Computed values

WC in P6₃mc, #186; PET-MAD-S 1.6 (machine-learned potential); V/N: 12.5 Å³/atom; vs experiment: WC (P-6m2): volume = 10.32 Å³/atom (diffraction)
BaGa₂As₂ in P2₁/c, #14; DFT-r2SCAN; calculated min. direct gap: 1.625 eV
WC-type NbN; DFT-PBE; density of states at the Fermi energy: 0.110 states/eV per atom
Pb₃Si₃N₈ in P-6, #174; MACE-MPA-0 (machine-learned potential); formation energy: 0.03 eV/atom
Ga₅AlP₆ in P3m1, #156; GFN1-xTB (tight binding); V/N: 22.3 Å³/atom
InGaAlN3 in Cc; DFT-PBE; electron effective mass m*: 0.18 m0
HfTaNb₂C₄ in Cmmm, #65; DFT-PBE; B0: 292 GPa
Cd₃SiS in P3m1, #156, on the lattice of Ca3SiS; r²SCAN+SOC; near-Fermi-level density of states (DOS, window half-width ≈ 0.2 eV): 0.203 states/eV per atom
Li2SnN2 in P-3m1, +3.38% shear strain between [0001] and [1-100]; MACE-MPA-0 (machine-learned potential) (remark: without LO-TO splitting); highest optical phonon frequency at Γ: 518 cm-1
K₂RbBiF₆ in Fm-3m, #225; DFT-r2SCAN; calculated density: 3.535 g cm⁻³; average nearest-neighbour interatomic distance: 2.520 angstrom; unit cell dimension a: 9.706 angstrom; mean bond length between the F site and its 2 nearest neighbours: 2.426 angstrom
TaSnS2Se2 in P3m1, -2.4% biaxial strain in the (0001) plane; optB88-vdW; near-Fermi-level density of states (DOS, window half-width ≈ 0.2 eV): 0.346 states/eV per atom; average in-plane stress (σxx + σyy)/2 (tensile > 0): -4.006 GPa
CoNi7Al8 in Pmmm, +0.5% biaxial strain in the (001) plane; DFT-PBE; calculated band gap: 0.00 eV
YSc₂N₃ in P4/mmm, #123; DFT-PBEsol; softest optical mode frequency at q = 0 (negative if unstable): -125.3 cm-1
NiAs-type AlAs in P6₃/mmc, #194; WC; near-Fermi-level density of states (DOS, window half-width ≈ 0.2 eV): 0.207 states/eV per atom; avg. Fermi velocity vF: 6.445 10⁵ m/s; relative energy vs. the sphalerite-type polymorph: 185.9 meV/atom
ScVZn₂ in P4/mmm, #123, no spin; DFT (LDA); calculated band gap: 0.00 eV
Rb2ClBr in P4/mmm; DFT-PBE (remark: without LO-TO splitting); highest optical phonon frequency at Γ: 120 cm-1
anatase IrO₂; MACE-MPA-0 (machine-learned potential); energy relative to the Pa-3 phase: 165.6 meV/atom
Au2PdIn in P4/mmm; DFT-PBEsol; V/N: 17.0 Å³/atom
Pb2CGe in P-4m2; DFT-PBE; V/N: 25.9 Å³/atom
Co₂CS in Pmn2₁, #31, -0.5% biaxial strain in the (010) plane; DFT-PBE; calculated band gap: 0.00 eV
Ag₂CuSn in Pmn2₁, #31, at 5 GPa; SCAN; calculated band gap: 0.00 eV
Tl₃Ga₃Se₄Te₂, nanosheet; DFT-r2SCAN (remark: doubtful); VBM depth below vacuum: 5.98 eV
HfZrP₂Cl₂, nanosheet; DFT-PBE (remark: doubtful); electron affinity: 4.57 eV
HfGe2SiO8 in Cmmm; DFT-PBEsol; softest optical mode frequency at q = 0 (negative if unstable): 61.06 cm-1; average electronic part of the relative permittivity: 4.384; n∞ (orientational average): 2.094
R-phase BiFeO₃, at 15 GPa; PBEsol+U; calculated min. direct gap: 1.904 eV
TiTaRuCo in F-43m, #216, at 2 GPa; optB86b-vdW; near-Fermi-level density of states (DOS, window half-width ≈ 0.2 eV): 0.751 states/eV per atom; avg. Fermi velocity vF: 3.332 10⁵ m/s; spin polarization ratio near the Fermi energy: 13.80 %; largest single-site spin moment (m_max): 1.109 Bohr magnetons
SbSI in P2₁/m, #11, -0.5% uniaxial strain along [100]; rev-vdW-DF2; uniaxial stress (+ tensile, − compressive): -0.127 GPa
Mg7SeSTe5 in Cm; WC (remark: doubtful); hole effective mass (harmonic mean over directions): 0.742 m0
orthorhombic NaOH; DFT-PBE; unit cell dimension a: 3.436 angstrom; c-axis length: 3.421 angstrom; calculated density: 1.971 g cm⁻³; average nearest-neighbour interatomic distance: 1.426 angstrom; minimum first-shell distance around O: 0.973 angstrom; distance from oxygen to the furthest atom in its first coordination sphere: 0.973 angstrom; vs experiment: a = 3.404 Å (alpha, orthorhombic, 300 K, Cmcm setting, synchrotron powder X-ray diffraction, on the paper's own axes), density = 2.03 g/cm³
AlNbO₄ in P-4m2, #115; SevenNet-0+D3(BJ) (machine-learned potential) (remark: without LO-TO splitting); highest optical phonon frequency at Γ: 718 cm-1
SnSiO₄ in Cmmm, #65, -4.5% biaxial strain in the (100) plane; HSE06@PBE; calculated band gap: 4.79 eV
IrPtNi₂Si₄ in Pm, #6, +2% biaxial strain in the (100) plane, other dimensions held; MACE-MPA-0 (machine-learned potential); E_strain: 11.98 meV/atom; average in-plane stress (σxx + σyy)/2 (tensile > 0): 6.627 GPa